NbAlMo6 [P4/mmm], +3% biaxial strain in the (001) plane by r²SCAN -> lattice parameter along the a axis 4.595 Å, c 6.179 Å, ρ 8.852 g cm⁻³, average distance from each atom to its closest neighbor 2.763 Å, shortest Al–neighbor distance in the first coordination shell 2.780 Å, longest Al–X distance (X = first-shell neighbor) 2.780 Å
Lu2O3 [Cmcm], -3% biaxial strain in the (010) plane by HSE06 -> computed band gap E_g 3.9 eV [expt.: unstrained Lu2O3 (Ia-3): band gap = 5.5 eV]
AlNiLa [C2/m, no. 12] by HISS+SOC -> computed band gap E_g 0.0 eV [expt.: AlNiLa (phase not stated): band gap = 0 eV (a metal, no gap)]
Co3V [Pm-3m, no. 221] by LDA -> density of electronic states g(E) within roughly 0.2 eV on either side of the Fermi level 0.839 states/eV per atom, average v_F 2.878 10⁵ m/s
vacancy-ordered double perovskite cesium hexabromotellurate, uniaxial strain ε = +0.75% along [001] by HSE06 -> computed band gap E_g 2.8 eV [expt.: unstrained Cs2TeBr6 (Fm-3m): optical gap = 2.68 eV (powder, UV-visible absorption)]
Al2MnGeO6 [R3, no. 146], fixed MnAl2SnO6 cell by GGA-PBEsol -> total magnetic moment per atom 0.5 Bohr magnetons per atom
Al5Zn3Sr2 [P-4m2, no. 115], +3% biaxial strain parallel to (110) by PBEsol+D3(BJ) -> density of electronic states g(E) within roughly 0.2 eV on either side of the Fermi level 0.385 states/eV per atom
PdPtSi [Amm2, no. 38], uniaxial strain ε = +3% along [100] by LDA+SOC -> density of electronic states g(E) within roughly 0.2 eV on either side of the Fermi level 0.231 states/eV per atom
Ga4Zr3 [Immm, no. 71], -0.5% biaxial strain parallel to (001) by r²SCAN -> longest Zr–X distance (X = first-shell neighbor) 3.238 Å, lattice strain perpendicular to the (001) planes 0.234 %
MnSr2Ge2OS6 [P-421m, no. 113], magnetic moments reversed on every other (100) plane by GGA-PBEsol -> volume per atom 23 Å³ per atom [expt.: MnSr2Ge2OS6 (P-421m): volume = 23.42 Å³/atom (293 K, diffraction)]
MgIrLi2 [F-43m] by LDA -> ΔH_f -0.1 eV per atom
Ti5Ir3Ga2 [P3m1] by OFR2 -> density of electronic states g(E) within roughly 0.2 eV on either side of the Fermi level 1.037 states/eV per atom
Ti2MgB6 [P6/mmm, no. 191] by HSE06 (remark: doubtful: it includes the strain energy of another functional's geometry) -> ΔH_f -0.8 eV per atom
MnAg2I6 [Fm-3m, no. 225] by r²SCAN -> ρ 5.394 g cm⁻³, average distance from each atom to its closest neighbor 2.930 Å, lattice parameter along the a axis 10.83 Å, ⟨d⟩ from the Ag site to its 12 NNs 3.830 Å
ordered ZrNbAl0.5Ga0.5 [P4/nmm, no. 129] by MACE-MPA-0 (machine-learned potential) -> volume per atom 19 Å³ per atom
Al2Ga3Zr3 [Pmmm, no. 47] by r²SCAN -> longest Ga–X distance (X = first-shell neighbor) 3.169 Å
KVN2 [Fd-3m] by PET-OMat-S+D3(BJ) (machine-learned potential) -> bulk modulus B 108 GPa
Co2MnPd [P4/nmm] by LDA -> volume per atom 11 Å³ per atom
ordered Hf0.75Zr0.25O2 [I-42m, no. 121], -1% biaxial strain parallel to (001) by r²SCAN -> volume per atom 11 Å³ per atom
C4H12Cl2PtS2 [P21/c, no. 14], under an applied pressure of 1 GPa by SCAN -> effective mass of electrons 1.36 m_0
MnNi6Zn [P-6m2], -3.6% uniaxial strain along [1-100] by MACE-MPA-0 (machine-learned potential) -> strain-induced change in total energy 8.653 meV atom⁻¹, uniaxial stress (+ tensile, − compressive) -6.672 GPa
HgBr2 [Cmc21], at 3 GPa by SevenNet-l3i5+D3(BJ) (machine-learned potential) (remark: without LO-TO splitting) -> ω_max(Γ) 161 cm⁻¹
Ni5Si [Cmmm, no. 65], magnetic moments reversed on every other (100) plane by PBEsol+SOC -> density of electronic states g(E) within roughly 0.4 eV on either side of the Fermi level 1.212 states/eV per atom, largest local magnetic moment (spin contribution) 0.000 μB
SnIr [R-3m, no. 166] by r²SCAN -> computed band gap E_g 0.0 eV
CoIr2Pd2 [I4/mmm] by MACE-MPA-0 (machine-learned potential) -> volume per atom 14 Å³ per atom
WCu4 [R-3m] by r²SCAN -> density of electronic states g(E) within roughly 0.2 eV on either side of the Fermi level 0.427 states/eV per atom, C11 235.7 GPa, C12 222.2 GPa, C13 107.2 GPa, C33 296.1 GPa, C44 59.30 GPa
VBaO2H [P4/mmm, no. 123] by LAK (remark: doubtful: it includes the strain energy of another functional's geometry) -> ΔH_f -2.3 eV per atom
Sc2Pd2Pb [P4/mbm], -3% biaxial strain in the (110) plane by GGA-PBEsol -> strain-induced change in total energy 17.93 meV atom⁻¹, half-trace of the in-plane stress tensor (compression negative) -5.350 GPa
selenium(IV) oxide [Pmc21, no. 26] by r2SCAN+D3(BJ) -> volume per atom 14 Å³ per atom [expt.: SeO2 (P42/mbc): volume = 14.75 Å³/atom (286 K, diffraction)]
HfTaW2Si4C8 [Cm] by LDA -> density of electronic states g(E) within roughly 0.4 eV on either side of the Fermi level 0.331 states/eV per atom
ordered Cd2Ge0.5Si0.5O4 [P2/m, no. 10], +2.4% biaxial strain parallel to (010), zero out-of-plane strain by PBE0-1/3 -> computed lowest direct band-gap energy E_dir 3.510 eV
Fe2MnSi [P4/mmm, no. 123], up-up-down magnetic order by GGA-PBEsol -> average distance from each atom to its closest neighbor 2.393 Å